Simulation summary

Crystal	Symmetry	Method	Result	experimental value
PdCu6Zn	P-6m2	r2SCAN meta-GGA	Pd 4d orbital occupancy per atom 9.5; centroid of the occupied Pd 4d PDOS (EF = 0) -3.23 eV; Cu 3d orbital occupancy per atom 9.8; centroid of the occupied Cu 3d PDOS (EF = 0) -2.93 eV; Zn 3d orbital occupancy per atom 10; centroid of the occupied Zn 3d PDOS (EF = 0) -7.63 eV	-
GdAlO3	Imma	HSE06 hybrid DFT	calculated lowest direct bandgap 5.89 eV	GdAlO3 (Pnma): optical gap = 7.08 eV (host exciton energy)